| Compound | Symmetry | Case | Functional | Result | experimental value |
|---|---|---|---|---|---|
| NaCu3Se2 (sodium copper selenide) | #13 | - | HSE06 | formation energy from the elements -0.5 eV per atom | - |
| Sr-Hg compound SrHg2 | #74 | - | r²SCAN | computed bandgap 0.0 eV | - |
| Cs2TlBiF6 (cesium thallium bismuth fluoride) | #225 | - | r²SCAN | formation energy from the elements -2.6 eV per atom | - |
| LaNi4F12 (lanthanum nickel fluoride) | #204 | - | r²SCAN | crystallographic density D_x 4.49 g/cm³; formation energy with respect to competing phases 57 meV atom⁻¹; cohesive energy 4.60 eV per atom; density of states at the Fermi energy 1.20 per eV per atom | - |
| L10 MnIr | - | - | r²SCAN | atomic volume 14 Å^3/atom | volume = 13.53 Å³/atom (diffraction) |
| ThAsN | #139 | no spin | r2SCAN+rVV10 | formation energy from the elements -1.5 eV per atom | - |
| Ta3FeH8 (tantalum iron hydride) | #221 | - | r²SCAN | formation energy from the elements 0.0 eV per atom | - |
| SbBr4Cl | #2 | - | HSE06 | computed minimum direct energy gap 1.84 eV | - |